Computed values

compound; symmetry; system; functional; remark; result; measured
lead mercury zinc sulfide (PbHgZn2S4); No. 160; -; r2SCAN; without LO-TO splitting; highest Γ-point phonon frequency 325 cm-1; -
LiMgPtP; F-43m; -; PET-MAD-S 1.6 (machine-learned potential); -; bulk modulus K 92 GPa; -
lanthanum cobalt platinum arsenide (LaCoPtAs2); No. 119; -; PBEsol; -; total magnetic moment per atom 0.27 μ_B/atom; -
CdSnP2 chalcopyrite; -; +4.5% shear, axes [110] and [001]; r2SCAN+D3(BJ); -; "E(ε) − E(0) 6.897 meV per atom; τ 1.952 GPa"; -
GaAlB3N5; No. 160; -; PET-MAD-S 1.6 (machine-learned potential); -; V/N 7.8 Å³/atom; -
NaAl2S3I; Cm; -0.75% biaxial strain in the (001) plane; mBEEF; doubtful: the cell may not be fully relaxed; calculated direct gap Eg,dir 3.288 eV; -
alpha-GeTe; R3m; -2.4% biaxial strain in the (10-10) plane, other dimensions held; r2SCAN0; -; calculated direct gap Eg,dir 1.435 eV; -
BaLaTe2; R-3m; -; HISS+SOC; -; "electronic DOS in a window of about ±0.2 eV centered on the Fermi energy 0.422 states/eV per atom; mean magnitude of the group velocity on the Fermi surface 6.131 10⁵ m/s"; -
ordered Sc0.25In0.25Al0.5N; No. 115; (100) plane strained biaxially by +1.2%; DSH; -; calculated direct gap Eg,dir 3.338 eV; -
Mn; R-3m; +2% biaxial strain in the (0001) plane, other dimensions held; HSE06; -; lowest optical phonon frequency at Γ (imaginary shown as negative) -46.12 cm-1; -
chalcopyrite CdGeAs2; -; uniaxial strain ∥ [110]: -3%; HSE06; -; V/N 25.0 Å³/atom; -
nickel germanide (NiGe); No. 194; -; PBEsol; -; V/N 13.6 Å³/atom; NiGe (Pnma): volume = 13.40 Å³/atom (diffraction)
ordered Cd0.25Hg0.5Zn0.25Te0.75S0.25; No. 8; -; LDA; doubtful: it includes the strain energy of another functional's geometry; alloy formation enthalpy from the Cm parent compounds CdHg2ZnTe4 and CdHg2ZnS4 25.32 meV per atom; -
MgSc2SnN4; I-42m; -; PBEsol; -; ε(0) 11.2; -
Ca2Rh3As; R-3m; +1% biaxial strain in the (0001) plane, other dimensions held; HSE06; -; calculated E_gap 0.00 eV; -
Pt2PdAl; Fmmm; -; PBEsol; -; bulk modulus K 227 GPa; -
tantalum gallium boride (Ta2GaB); No. 160; keeping the Ta2GaC lattice; HSE06; without LO-TO splitting; highest Γ-point phonon frequency 754 cm-1; -
paramontroseite VO2; -; (001) plane strained biaxially by +1%; MACE-MPA-0 (machine-learned potential); doubtful: it relaxed to a cell whose proportions differ from the given one's by over 8%; lowest optical phonon frequency at Γ (imaginary shown as negative) 65.52 cm-1; -
ordered Cd0.5Hg0.5SbAs; No. 6; -; r2SCAN-L; doubtful: it includes the strain energy of another functional's geometry; alloy formation enthalpy from the R3m parent compounds HgSbAs and CdSbAs 18.35 meV per atom; -
Mg-Sc-Cu compound MgScCu4; No. 216; uniaxial ε_[111] = +2%, ε⊥ = 0; HSE06; -; lowest optical phonon frequency at Γ (imaginary shown as negative) 103.5 cm-1; -
tetragonal BaWO4; -; (001) plane strained biaxially by +1%; r2SCAN; -; "lattice constant a 5.701 Å; cell length c 12.55 Å; crystal density 6.271 g cm⁻³; average distance from each atom to its closest neighbor 1.944 Å; shortest Ba–neighbor distance in the first coordination shell 2.741 Å; distance from barium to the furthest atom in its first coordination sphere 2.821 Å"; unstrained BaWO4 (tetragonal, I41/a): a = 5.64, c = 12.689 Å, density = 6.35 g/cm³
gallium aluminum antimonide (GaAl5Sb6); No. 21; -; PET-OMAD-S (machine-learned potential); without LO-TO splitting; highest Γ-point phonon frequency 334 cm-1; -
Ti-Nb-Mo-Ru compound TiNbMoRu; No. 216; -; r2SCAN; -; heat of formation -0.39 eV atom⁻¹; -
ordered Si0.5Ge0.5; No. 44; at 0.5 GPa; GFN1-xTB (tight binding); -; V/N 24.1 Å³/atom; -
Zr-Ti-Cu-Ag compound Zr6Ti4CuAg; No. 139; -; SCAN; -; calculated E_gap 0.00 eV; -
HZnOF; No. 62; -; HSE06; -; V/N 9.6 Å³/atom; volume = 9.38 Å³/atom (diffraction)
SnGeO3; No. 146; -; r2SCAN+rVV10; -; heat of formation -1.62 eV atom⁻¹; -
TaWSe3S; No. 6; (001) plane strained biaxially by -0.75%; r2SCAN+D3(BJ); -; lowest optical phonon frequency at Γ (imaginary shown as negative) 59.57 cm-1; -
beryllium cadmium selenide (Be3CdSe4); No. 215; -; r2SCAN; -; "Γ-point frequency of the computational cell's topmost phonon branch 520.3 cm-1; alloy formation enthalpy from the F-43m parent compounds BeSe and CdSe 89.15 meV per atom"; -
In3Ga3Sb4As2; No. 156; -; r2SCAN-L; -; calculated E_gap 0.00 eV; -
Ti-Mn-In compound Ti2MnIn; No. 65; -; r2SCAN; -; electronic DOS in a window of about ±0.4 eV centered on the Fermi energy 0.514 states/eV per atom; -
calcium gallium arsenide (CaGa2As2); No. 166; -; r2SCAN; -; bulk modulus K 63 GPa; -